C10H14B2Cl4MnN2O4 (P-1): calculated and measured properties

Volume
- expt.: 10.97 Å³/atom (100 K, diffraction)
- calculated, r2SCAN+rVV10: 10.61 Å³/atom